Co3RuNi4Si4 [Cc] | DFT (r2SCAN) | calculated bandgap 0.0 eV
Zn4HgCdSe6 [P3m1] | LAK (remark: doubtful: it includes the strain energy of another functional's geometry) | E_f -0.7 eV/atom
Ga2B3N5 [Cm], (010) plane strained biaxially by -1.5% | DFT (PBEsol) (remark: doubtful) | direction-averaged hole mass m_h (harmonic mean) 0.648 m₀
NbRb3O8 [I-42m] | MACE-MPA-0 (machine-learned potential) | G_H 17.75 GPa | Young's modulus (Voigt–Reuss–Hill average) 46.36 GPa | C11 71.94 GPa | C12 28.58 GPa | C13 25.32 GPa | C33 57.90 GPa
caesium silver bismuth chloride double perovskite [Fm-3m], (001) plane strained biaxially by -2.25% | GW (G0W0@r2SCAN) | calculated bandgap 3.3 eV [measured: unstrained Cs2AgBiCl6 (elpasolite (double perovskite), Fm-3m): band gap 2.77 eV (powder, indirect)]
ZrB12 [Fm-3m], +2.4% biaxial strain in the (111) plane, other dimensions held | DFT (PBEsol) | lowest zone-center optical phonon frequency (negative if imaginary) 170.6 cm^-1
CoPtBa2Sb2 [P-6m2] | DFT (r2SCAN) | density of electronic states g(E) within roughly 0.2 eV on either side of the Fermi level 0.617 states/eV per atom | spin polarization near the Fermi level -68.87 % | maximum spin magnetic moment on a single atom 2.133 Bohr magnetons
CrRbTe2 [C2/c] | r2SCANh | maximum spin magnetic moment on a single atom 3.258 Bohr magnetons
Al6Ir3Co3Ta4 [Fmm2], ordering with Fmm2 symmetry, 75% of pairs unlike | DFT (r2SCAN) | a-axis length 7.719 Å | lattice constant b 7.746 Å | c lattice constant 15.63 Å | density 11.65 g/cm^3 | nearest-neighbor distance averaged over all atoms 2.685 Å
Ga3CuAgNi3 [Pmm2], (100) plane strained biaxially by +0.75% | DFT (PBEsol) | density of electronic states g(E) within roughly 0.2 eV on either side of the Fermi level 0.489 states/eV per atom | strain energy 0.843 meV atom⁻¹ | average in-plane stress (σ_xx + σ_yy)/2 (tensile > 0) 1.535 GPa
Au3Ta5 [P4/mmm] | EAM (force field) (remark: doubtful: it relaxed to a cell whose proportions differ from the given one's by over 8%; without LO-TO splitting) | highest optical phonon frequency at Γ 130 cm^-1
AgNiCoSb4 [C2/m], (010) plane strained biaxially by -1% | DFT (PBEsol) | density of electronic states g(E) within roughly 0.4 eV on either side of the Fermi level 0.525 states/eV per atom | strain energy 1.221 meV atom⁻¹ | average in-plane stress (σ_xx + σ_yy)/2 (tensile > 0) -1.034 GPa
potassium tetrathioarsenate [I-43m] | r2SCAN+D3(BJ)-ATM (remark: without LO-TO splitting) | highest optical phonon frequency at Γ 384 cm^-1
Co5Si6 [Immm] | r2SCAN+rVV10 | volume 11 A^3/atom
IrNiRh4Zr2 [Cmmm] | MACE-MPA-0 (machine-learned potential) (remark: without LO-TO splitting) | highest optical phonon frequency at Γ 207 cm^-1
LiNaGeTeO6 [R3], biaxially strained by +2% in the (0001) plane, cell otherwise fixed | DFT (PBEsol) | direction-averaged hole mass m_h (harmonic mean) 4.487 m₀ | strain energy 8.649 meV atom⁻¹ | average in-plane stress (σ_xx + σ_yy)/2 (tensile > 0) 6.131 GPa
oxalonitrile [Pbca], at p = 0.5 GPa | HSE06+D3 (remark: doubtful: the cell may not be fully relaxed) | electron band mass 2.09 m₀
C7H3F2N [P2_1/m] | rVV10 | bulk elastic modulus 13 GPa
ordered TaSe0.75S1.25 [Cm], ordering with Cm symmetry, 58% of pairs unlike | r2SCAN+D3(BJ) | density of electronic states g(E) within roughly 0.4 eV on either side of the Fermi level 0.439 states/eV per atom
W5Nb4 [I4/mmm], under uniaxial strain of +3.6% in the [110] direction, other dimensions fixed | DFT (PBEsol) | density of electronic states g(E) within roughly 0.2 eV on either side of the Fermi level 0.593 states/eV per atom | strain energy 22.70 meV atom⁻¹ | uniaxial stress σ (positive in tension) 11.76 GPa
CaSiCl6 [Fm-3m] | DFT (r2SCAN) | calculated minimum direct band gap 2.946 eV
HfTi2SrO6 [P4/mmm] | DFT (LDA) | density of electronic states g(E) within roughly 0.2 eV on either side of the Fermi level 0.438 states/eV per atom
1T-vanadium(IV) telluride [P-3m1], (0001) plane strained biaxially by +3% | r2SCAN+rVV10 | volume 26 A^3/atom [measured: unstrained VTe2 (C2/m): volume 24.47 Å³/atom (diffraction)]
orthorhombic dibismuth triselenide, -1.5% [010] uniaxial strain | DFT (PBEsol) | electron band mass 0.34 m₀ [measured: unstrained Bi2Se3 (R-3m): electron mass 0.155 m_e]